{"compound": "L10 PtNi", "system": "external pressure of 8 GPa", "method": "SevenNet-0 (machine-learned potential)", "volume per atom [Å³/atom]": 13.0}
{"compound": "Li5Ni9As7", "space_group": "No. 174", "method": "DFT-PBE", "net magnetic moment μ [μB per atom]": 0.00}
{"compound": "InSb3Te6", "space_group": "No. 8", "method": "r²SCAN+D3(BJ)", "shortest Sb–neighbor distance in the first coordination shell [Å]": 2.912, "distance from Sb to its farthest first-shell neighbor [Å]": 3.219}
{"compound": "ErTa", "space_group": "No. 187", "method": "PET-OMat-S (machine-learned potential)", "ΔEf [eV per atom]": 0.44}
{"compound": "AlNbC2", "space_group": "No. 156", "method": "DFT-PBEsol", "density of electronic states g(E) within roughly 0.2 eV on either side of the Fermi level [states/eV per atom]": 0.160}
{"compound": "Co3O4 (tricobalt tetraoxide)", "space_group": "No. 227", "system": "-4.5% biaxial strain parallel to (001), zero out-of-plane strain", "method": "DFT-PBE", "average nearest-neighbor distance [Å]": 1.861, "shortest Co–neighbor distance in the first coordination shell [Å]": 1.856, "distance from Co to its farthest first-shell neighbor [Å]": 1.892}
{"compound": "NbWTi2O8", "space_group": "Pm", "system": "-1.5% biaxial strain in the (001) plane, other dimensions held", "method": "PET-OMat-S (machine-learned potential)", "total energy per atom referenced to zero strain [meV atom⁻¹]": 7.460, "mean in-plane stress σ∥ (positive = tensile) [GPa]": -7.071}
{"compound": "Li3Ga", "space_group": "Fm-3m", "system": "on the lattice of Li3Ag", "method": "MACE-MPA-0 (machine-learned potential)", "longitudinal sound velocity vl (polycrystalline) [km s⁻¹]": 4.156, "vt (polycrystal) [km s⁻¹]": 2.529, "Debye temperature from elastic constants [K]": 322.4}
{"compound": "HfZr2Nb2C2N3", "space_group": "Imm2", "system": "+1.6% uniaxial strain along [100]", "method": "DFT-PBEsol", "distance from C to its farthest first-shell neighbor [Å]": 2.322, "average strain perpendicular to the loading direction [%]": -0.378}
{"compound": "B20 osmium monosilicide", "method": "GW (G0W0@PBE)", "calculated VBM–CBM gap [eV]": 0.84, "expt.": "band gap = 0.34 eV (direct)"}
{"compound": "Nb5S4", "space_group": "I4/m", "method": "DFT-PBEsol", "ΔEf [eV per atom]": -1.03}
{"compound": "HgSnSeTe", "space_group": "No. 160", "method": "DFT-PBE", "calculated VBM–CBM gap [eV]": 0.00}
{"compound": "ScGaZnO4", "space_group": "No. 160", "method": "DFT-PBE", "calculated VBM–CBM gap [eV]": 2.31}
{"compound": "CuPdNiGa", "space_group": "No. 216", "method": "DFT-PBE", "density of electronic states g(E) within roughly 0.2 eV on either side of the Fermi level [states/eV per atom]": 0.543, "mean magnitude of the group velocity on the Fermi surface [10⁵ m/s]": 5.538}
{"compound": "Li2CaSiO4 (lithium calcium orthosilicate)", "space_group": "No. 121", "system": "external pressure of 5 GPa", "method": "HSE06@PBE", "calculated VBM–CBM gap [eV]": 7.59}
{"compound": "beta-titanium", "method": "revPBE", "volume per atom [Å³/atom]": 17.6, "expt.": "volume = 17.68 Å³/atom (298 K, diffraction)"}
{"compound": "ErNi4Ag", "space_group": "No. 216", "system": "-0.5% (001) biaxial strain", "method": "DFT-PBEsol", "volume per atom [Å³/atom]": 13.4}
{"compound": "CoAgCu3", "space_group": "No. 107", "system": "+1.6% biaxial strain parallel to (001), zero out-of-plane strain", "method": "DFT-PBEsol", "average nearest-neighbor distance [Å]": 2.535, "shortest Ag–neighbor distance in the first coordination shell [Å]": 2.650, "distance from Ag to its farthest first-shell neighbor [Å]": 2.752}
{"compound": "ScPbSe2I", "space_group": "No. 119", "method": "MACE-MPA-0 (machine-learned potential)", "remark": "without LO-TO splitting", "maximum zone-center phonon frequency (no LO-TO splitting) [1/cm]": 212}
{"compound": "B2 AuZn", "space_group": "Pm-3m", "method": "WC", "density of electronic states g(E) within roughly 0.2 eV on either side of the Fermi level [states/eV per atom]": 0.234, "mean magnitude of the group velocity on the Fermi surface [10⁵ m/s]": 15.24, "modulus of rigidity (Hill average) [GPa]": 24.94, "VRH Young's modulus [GPa]": 70.67, "elastic tensor component C11 [GPa]": 150.8, "elastic tensor component C12 [GPa]": 137.4, "expt.": "C11 = 147.4 GPa (single crystal, experiment), C12 = 133.9 GPa (single crystal, experiment)"}
{"compound": "La2Ru6SiGe3", "space_group": "P-6m2", "system": "-3.6% biaxial strain in the (0001) plane", "method": "WC", "density of electronic states g(E) within roughly 0.4 eV on either side of the Fermi level [states/eV per atom]": 0.919}
{"compound": "TaWSe2Te2", "space_group": "No. 156", "system": "-1.5% (0001) biaxial strain", "method": "PBE+D3(BJ)", "total energy per atom referenced to zero strain [meV atom⁻¹]": 4.137, "mean in-plane stress σ∥ (positive = tensile) [GPa]": -1.993}
{"compound": "Fe2CoNi", "space_group": "No. 123", "system": "uniaxial strain ε = -0.75% along [100]", "method": "DFT-PBE", "net magnetic moment μ [μB per atom]": 1.78}
{"compound": "PbO (lead monoxide)", "system": "sheet", "method": "DFT-PBEsol", "calculated VBM–CBM gap [eV]": 2.64}
{"compound": "Mg3Cd4HgSe8", "space_group": "No. 6", "system": "-2% (010) biaxial strain", "method": "DFT (LDA)", "directionally averaged hole effective mass (harmonic mean) [m_0]": 0.261, "total energy per atom referenced to zero strain [meV atom⁻¹]": 4.614, "mean in-plane stress σ∥ (positive = tensile) [GPa]": -1.272}
{"compound": "B3N2P", "space_group": "No. 8", "system": "+2.4% strain along [010], no Poisson relaxation", "method": "DFT (LDA)", "calculated VBM–CBM gap [eV]": 1.37}
{"compound": "FeNbAs2Cl2", "space_group": "No. 187", "system": "ferromagnetic (10-10) planes stacked antiferromagnetically", "method": "DFT-PBEsol", "remark": "doubtful: it includes the strain energy of another functional's geometry", "total energy with respect to the ferromagnetically initialised solution [meV per Fe atom]": -12.29}
{"compound": "Ba2ZnMoO6", "space_group": "No. 225", "method": "DFT-r2SCAN", "calculated VBM–CBM gap [eV]": 2.58}
{"compound": "PrHg2", "space_group": "No. 191", "method": "DFT-PBE", "remark": "not the ground state", "unit cell dimension a [Å]": 5.141, "c lattice constant [Å]": 3.376, "density [g/cc]": 11.65, "average nearest-neighbor distance [Å]": 3.104, "shortest Pr–neighbor distance in the first coordination shell [Å]": 3.376, "distance from Pr to its farthest first-shell neighbor [Å]": 3.415}
{"compound": "V2Fe2O3F9", "space_group": "No. 1", "method": "PBE+U", "volume per atom [Å³/atom]": 14.0}
{"compound": "Y3TiO6", "space_group": "No. 189", "system": "+0.75% (0001) biaxial strain", "method": "DFT-r2SCAN", "lattice strain perpendicular to the (0001) planes [%]": -0.551}
{"compound": "Ga4Se3S", "space_group": "No. 156", "system": "-4.5% biaxial strain parallel to (0001), zero out-of-plane strain", "method": "PET-OMAD-S+D3(BJ) (machine-learned potential)", "total energy per atom referenced to zero strain [meV atom⁻¹]": 42.17, "mean in-plane stress σ∥ (positive = tensile) [GPa]": -7.498}